Crystal	Symmetry	Case	Theory	Remark	Result	measured
ordered Cd$_{0.5}$Hg$_{0.5}$S	P3m1, no. 156	-	PET-OMAD-S (machine-learned potential)	-	energy of formation -0.41 eV per atom	-
AgTi$_{2}$	I4/mmm, no. 139	-	r2SCAN	-	volume 17.1 Å³ per atom	-
Al$_{3}$Ta	P4/mmm, no. 123	-	PBEsol	-	bulk modulus 114 GPa	-
Al$_{3}$Mo	Pm-3m, no. 221	-	PBE	-	volume 15.3 Å³ per atom	Al3Mo (Cm): volume 15.11 Å³/atom (diffraction)
L10 CuNi	-	-	AM05	doubtful	density of states within about 0.2 eV of the Fermi level 1.130 states/eV per atom	-
Ga$_{2}$CuCo	Fm-3m, no. 225	in the unit cell of CoCuAl$_{2}$	PW91	-	density of states within about 0.2 eV of the Fermi level 0.503 states/eV per atom; mean Fermi velocity 5.860 10⁵ m/s; largest spin moment on one atom 0.000 μB	-
IrNi	P-3m1	-	PBEsol	-	density 16.62 g/cm³; mean distance to the nearest neighbour 2.495 Å; lattice constant a 2.662 Å; lattice constant c 8.167 Å; mean distance from the Ir site to its 12 nearest neighbours 2.640 Å	-
zinc-blende CdTe	F-43m	at 6 GPa	PBEsol	-	lattice constant a 6.257 Å; density 6.509 g/cm³; mean distance to the nearest neighbour 2.709 Å; shortest distance from Cd to its first shell of neighbours 2.709 Å; longest distance from Cd to its first shell of neighbours 2.709 Å; change in volume -10.49 %	CdTe (F-43m) at ambient pressure: density 5.85 g/cm³ (300 K); CdTe (cubic, F-43m) at ambient pressure: a = 6.477 Å